compound, space group, theory, result, lab value
PbCdSiS4, Ama2, HSE, calculated band gap 3.2 eV, -
SmFeO3, R3c, r²SCAN+U, volume per atom 12 Å³/atom, SmFeO3 (Pnma): volume = 11.63 Å³/atom (diffraction)
Rb2LiTaO4, Cmc21, r²SCANh, magnetic moment per atom 0.0 μB per atom, -
Ta8WOsSb2, P-4m2, "r²SCAN, intrinsic part, bands filled at 300 K", intrinsic spin Hall conductivity calculated with r²SCAN -1217 ħ/e S/cm, -
HgTiO3, R3c, r²SCAN, calculated Eg (direct) 1.85 eV, -
ilmenite-type TlSbO3, R-3, HSE06+D3, calculated Eg (direct) 3.60 eV; mass per unit volume 7.28 g/cm³; ΔE vs. competing phases -86 meV atom⁻¹, -
Sc3Hf3Os4Ir2, P4/mmm, r²SCAN, mass per unit volume 14.95 g/cm³; ΔE vs. competing phases 2 meV atom⁻¹; E_coh 7.35 eV per atom; DOS at the Fermi level 0.19 per eV per atom, -
1T-IrTe2, -, optB88-vdW, mass per unit volume 9.80 g/cm³; ΔE vs. competing phases 21 meV atom⁻¹; DOS at the Fermi level 0.64 per eV per atom, density = 10.3 g/cm³ (X-ray density)